- roquesite (copper indium disulfide): the RPA on formation and cohesion (on r²SCAN's orbitals) E_coh (RPA) 3.43 eV/atom, formation energy in the random phase approximation -0.63 eV/atom [observed: formation enthalpy = -221.7 kJ/mol]
- Bi3 Te4 (R3̄m, rhombohedral): the RPA on formation and cohesion (on r²SCAN's orbitals) E_coh (RPA) 2.50 eV/atom, formation energy in the random phase approximation -0.15 eV/atom
- Sb1 Sc5 Te5 (C2/m, monoclinic): the RPA on formation and cohesion (on r²SCAN's orbitals) E_coh (RPA) 4.35 eV/atom, formation energy in the random phase approximation -1.30 eV/atom
- In3O4 (Fd-3m): the RPA on formation and cohesion (on r²SCAN's orbitals) E_coh (RPA) 4.10 eV/atom
- Ca1 I1 O2 Sb1 (Cmcm, orthorhombic): the RPA on formation and cohesion (on r²SCAN's orbitals) E_coh (RPA) 4.12 eV/atom, formation energy in the random phase approximation -2.05 eV/atom
- niobium indium carbide MAX phase (P6₃/mmc, hexagonal): the RPA on formation and cohesion (on r²SCAN's orbitals) E_coh (RPA) 6.40 eV/atom
- L12 TiPt₃: the RPA on formation and cohesion (on r²SCAN's orbitals) E_coh (RPA) 6.21 eV/atom
- β-tellurium(VI) oxide: the RPA on formation and cohesion (on r²SCAN's orbitals) E_coh (RPA) 3.37 eV/atom, formation energy in the random phase approximation -0.97 eV/atom [observed: formation enthalpy = -348 kJ/mol (298 K)]
- NaAl(CO₃)(OH)₂ (sodium aluminum carbonate hydroxide) (Imma, orthorhombic): the RPA on formation and cohesion (on r²SCAN's orbitals) E_coh (RPA) 4.82 eV/atom, formation energy in the random phase approximation -2.00 eV/atom [observed: formation enthalpy = -1964 kJ/mol (dawsonite, 298.15 K)]
- S4 Se1 Zn5 (I4̄m2, tetragonal): the RPA on formation and cohesion (on r²SCAN's orbitals) E_coh (RPA) 2.88 eV/atom, formation energy in the random phase approximation -1.00 eV/atom
- Ca1 Mg2 P2 (P3̄m1, trigonal): the RPA on formation and cohesion (on r²SCAN's orbitals) E_coh (RPA) 3.34 eV/atom, formation energy in the random phase approximation -1.15 eV/atom
- Al2 Ca1 N6 Si2 Sr1 (P1, triclinic): the RPA on formation and cohesion (on r²SCAN's orbitals) E_coh (RPA) 5.35 eV/atom, formation energy in the random phase approximation -1.42 eV/atom
- Li2 O5 S2 Sc2 Sr3 (I4/mmm, tetragonal): the RPA on formation and cohesion (on r²SCAN's orbitals) E_coh (RPA) 5.31 eV/atom, formation energy in the random phase approximation -2.95 eV/atom
- B1 Li2 Pd6 (P4/mmm, tetragonal): the RPA on formation and cohesion (on r²SCAN's orbitals) E_coh (RPA) 3.62 eV/atom, formation energy in the random phase approximation -0.29 eV/atom
- Cr1 Te4 Ti1 (C2/m, monoclinic): the RPA on formation and cohesion (on r²SCAN's orbitals) E_coh (RPA) 3.37 eV/atom
- ullmannite-type PdSbS: the RPA on formation and cohesion (on r²SCAN's orbitals) E_coh (RPA) 3.45 eV/atom, formation energy in the random phase approximation -0.43 eV/atom